First-principles data

Within r2SCAN+rVV10, In₂SbTe in P4/mmm is found to have a net moment of 0.00 μB per atom.

Within r2SCAN+U, FeSbO₃ in Cmc2₁ is found to have an energy of formation of -1.52 eV per atom.

CaTaNF4 in C2/c was studied in r2SCANh, where its theoretical band gap equals 2.89 eV.

Within r2SCAN, Pd5AuGe in P4/mmm is found to have a density of 11.96 g/cm³, an energy above competing phases of 9 meV/atom, a cohesive energy of 4.24 eV/atom and a states at Fermi level of 0.36 per eV per atom.

ZnBeTe₂ in I-42d (temperature: 300, mass of: Zn, mass: 9.0) was studied in Boltzmann equation in r2SCAN, with Zn's mass set to 9, where its mean lattice thermal conductivity at 300 K by the Boltzmann equation in r2SCAN, with one element's mass changed equals 33.78 W/(m K), its lattice thermal conductivity in its best direction at 300 K by the Boltzmann equation in r2SCAN, with one element's mass changed equals 34.71 W/(m K), its lattice thermal conductivity in its worst direction at 300 K by the Boltzmann equation in r2SCAN, with one element's mass changed equals 31.91 W/(m K), its ratio of the best direction's lattice thermal conductivity to the worst's at 300 K by the Boltzmann equation in r2SCAN, with one element's mass changed equals 1.09, its mean lattice thermal conductivity with one isotope of each element at 300 K by the Boltzmann equation in r2SCAN, with one element's mass changed equals 41.48 W/(m K) and its mean width of the phonons, as a share of their frequency, at 300 K by the Boltzmann equation in r2SCAN, with one element's mass changed equals 0.55 %.

ScBr₃ in R-3c was studied in r2SCAN+rVV10, where its net moment equals 0.00 μB per atom.

SrW₄C₄ in I4/m was studied in r2SCAN, where its density equals 12.23 g/cm³, its energy above competing phases equals 115 meV/atom, its cohesive energy equals 7.17 eV/atom and its states at Fermi level equals 0.39 per eV per atom.

In the lab, Zr0.5Ti0.5O2 (alloy, Pbcn) shows a band gap of 3.65 eV (diffuse reflectance at room temperature). ordered Zr₀.₅Ti₀.₅O₂ in P2/c was studied in HSE06, where its theoretical band gap equals 4.80 eV.

Within r2SCAN+rVV10, harmonic, OsTeSe in P2₁3 (element: Te) is found to have a root-mean-square displacement of Te along one axis at 298 K by r2SCAN with dispersion forces of 0.054 Å.

Within r2SCAN+rVV10, K₂Se₂ in P-62m is found to have a volume of 33.8 Å³ per atom.

Within r2SCAN+rVV10, K₃Tc₄O₁₂ in P23 is found to have a density of 4.38 g/cm³, an energy above competing phases of 92 meV/atom, a cohesive energy of 5.09 eV/atom and a states at Fermi level of 0.32 per eV per atom.

The (001) facet of KNaAl₂Sb₈ in Pmn2₁ was studied in r2SCAN+rVV10 (remark: may be polar), where its surface energy equals 0.55 J/m².